D019 Fe3Ga [P63/mmc] by DFT-PBEsol => density of states within about 0.2 eV of the Fermi level 0.759 states/eV per atom, spin polarisation near the Fermi level 8.75 %, largest spin moment on one atom 2.145 μB, magnetocrystalline anisotropy (positive for an easy axis) -0.157 meV/atom, magnetocrystalline anisotropy per volume (positive for an easy axis) -2.174 MJ/m³, orbital moment of the most magnetic element 0.051 μB [lab value: Fe3Ga (Fm-3m): ordered moment 1.7 μB (for Fe)]
alpha-WB [I41/amd] by DFT-PBEsol => density of states within about 0.2 eV of the Fermi level 0.300 states/eV per atom
RbPrSe2 [R-3m], at 0.5 GPa by DFT-PBEsol (remark: doubtful) => density of states within about 0.2 eV of the Fermi level 2.174 states/eV per atom
LaCoSi [P4/nmm] by DFT (LDA) => density of states within about 0.2 eV of the Fermi level 0.519 states/eV per atom, spin polarisation near the Fermi level 32.49 %, largest spin moment on one atom 0.374 μB
Ni5Al3 [Cmmm] by hybrid DFT (HSE06) => density of states within about 0.2 eV of the Fermi level 0.291 states/eV per atom
CoPd [Pmma], +1.5% biaxial strain in the (001) plane by MS2 => density of states within about 0.2 eV of the Fermi level 0.642 states/eV per atom, mean Fermi velocity 4.069 10⁵ m/s, spin polarisation near the Fermi level -57.30 %, largest spin moment on one atom 2.022 μB [lab value: unstrained CoPd (alloy, Fm-3m): ordered moment 2 μB (for Co, neutron diffuse scattering)]
MoRh8 [I4/mmm], -1% biaxial strain in the (001) plane by DFT (r2SCAN) => density of states within about 0.2 eV of the Fermi level 0.939 states/eV per atom, energy relative to the unstrained cell 4.296 meV/atom, mean in-plane stress, positive in tension -4.694 GPa
AlAuB4 [P6/mmm], at 6 GPa by MS2 => density of states within about 0.2 eV of the Fermi level 0.118 states/eV per atom